anatase-type ZrO2 [I41/amd] was studied in PBE0@PBE, where its theoretical direct gap Eg,dir equals 6.880 eV. When ZrO2 (monoclinic, P21/c) is measured, the smallest direct gap is 5.3 eV (electron energy loss spectroscopy).
Within SevenNet-l3i5 (machine-learned potential), marcasite FeTe2 [Pnnm] is found to have an enthalpy of formation of -0.22 eV/atom. Measurements on it find a formation enthalpy of -17.2 kcal/mol (298 K).
CoPt₂Cu [P2/m] was studied in EAM (force field), where its atomic volume equals 12.9 Å3/atom.
Within GFN1-xTB (tight binding), ordered Sn₀.₂₅Ge₀.₇₅ [P6̄m2] is found to have an atomic volume of 26.3 Å3/atom.
Within PBE+D3(BJ), In₆TeSe₂S₃ [Cm] (uniaxial strain ∥ [100]: -2.4%) is found to have a harmonic mean of the directional hole effective masses of 0.190 m₀, an E(ε) − E(0) of 2.850 meV per atom and a uniaxial stress (+ tensile, − compressive) of -1.300 GPa.
Within PBEsol, a free-standing 2D crystal of NbOTe (lattice parameters set to NbOSe values) is found to have a D(E) averaged from about 0.2 eV below to about 0.2 eV above EF of 1.122 states/eV per atom.
YNbO₄ [Cmmm] (pressurized to 4.5 GPa) was studied in MACE-MPA-0 (machine-learned potential), where its atomic volume equals 13.4 Å3/atom. As measured, YNbO4 (C2/c) at ambient pressure has a volume of 12.36 Å³/atom (diffraction).
GeSi₂ [Cm] was studied in GFN1-xTB (tight binding), where its atomic volume equals 22.7 Å3/atom.
Within TPSS, ordered Ta₀.₅Nb₀.₅C [C2/m] (ordered C2/m structure) (remark: doubtful: it includes the strain energy of another functional's geometry) is found to have an energy relative to the ordered Cm structure of 0.676 meV per atom.
NiSi2 [Fm-3m] (+3.6% uniaxial strain along [001], other dimensions held) was studied in PBEsol, where its D(E) averaged from about 0.2 eV below to about 0.2 eV above EF equals 0.304 states/eV per atom, its Fermi velocity averaged over the Fermi surface equals 6.831 10⁵ m/s, its E(ε) − E(0) equals 9.760 meV per atom and its uniaxial stress (+ tensile, − compressive) equals 6.588 GPa.
Within r²SCAN+rVV10, ordered CdS₀.₂₅Se₀.₂₅Te₀.₅ [Pm] is found to have a D(E) averaged from about 0.2 eV below to about 0.2 eV above EF of 0.163 states/eV per atom.
Cs3LuF3Br3 [R3m] (at 1 GPa) was studied in PBE, where its harmonic mean of the directional hole effective masses equals 1.143 m₀.
Within SevenNet-l3i5 (machine-learned potential), K₄PbP₂ [R3̄m] is found to have an elastic stiffness constant C44 of 6.45 GPa, a Poisson's ratio (Hill) of 0.280, an aggregate compressional wave velocity VP of 2.900 km s⁻¹, a S-wave velocity of the polycrystalline material of 1.603 km s⁻¹ and a Debye characteristic temperature from elastic data of 156.1 K.
CdMn3Te4 [P-3m1] was studied in MACE-MPA-0 (machine-learned potential), where its lowest optical phonon frequency at Γ (imaginary shown as negative) equals 38.09 1/cm.
Within MACE-MPA-0 (machine-learned potential), BaSnHf₂O₆ [P4/mmm] is found to have an enthalpy of formation of -3.05 eV/atom.
Within PET-OMat-S (machine-learned potential), AgInSn [P3m1] (remark: without LO-TO splitting) is found to have a top zone-centre optical mode of 117 1/cm.